formula; space group; system; functional; volume per atom [Å^3/atom]; experimental value
AgIn; Amm2; -; SevenNet-l3i5 (machine-learned potential); 22.9; -
CuInSTe; I212121, No. 24; -; PET-MAD-S 1.6 (machine-learned potential); 25.4; -
CaCo3SnGe; P-6m2, No. 187; -; PBEsol; 15.7; -
L12 Pt3Mg; -; -; rSCAN; 15.2; Pt3Mg (P4/mmm): volume = 14.00 Å³/atom (diffraction)
K2SrCdCl6; Fm-3m, No. 225; -; PBEsol; 30.8; -
Sr4Te2Br3Cl; Cm, No. 8; -; r2SCAN+D3(BJ); 34.2; -
Au2InGaTe4; I-42m, No. 121; -; HSE06; 31.6; -
W3Cr; Fm-3m, No. 225; -; r²SCAN; 14.9; -
AuAgBr6; P312, No. 149; -; LDA; 25.0; -
LaTaO4 (lanthanum tantalate); I41/a, No. 88; +3.6% (001) biaxial strain; r2SCANh+SOC; 14.7; unstrained LaTaO4 (Cmc21): volume = 13.70 Å³/atom (diffraction)
BaSbO3; R-3, No. 148; -1.5% (11-20) biaxial strain; PBEsol; 14.9; -
Ba3PbTa2O9; P-3m1, No. 164; -; r²SCAN; 15.9; -
Cd2SrO3; P-3m1, No. 164; -; PBEsol; 14.1; -
delafossite LaCuO2; -; +1.2% (0001) biaxial strain; HSE06; 18.4; unstrained LaCuO2 (R-3m): volume = 18.10 Å³/atom (diffraction)
BaSrCa2Sn2; Pmn21; -; PET-MAD-S 1.6 (machine-learned potential); 36.5; -
rutile-type ruthenium(IV) oxide; -; +1.5% (110) biaxial strain; MS1; 10.8; unstrained RuO2 (P42/mnm): volume = 10.46 Å³/atom (diffraction)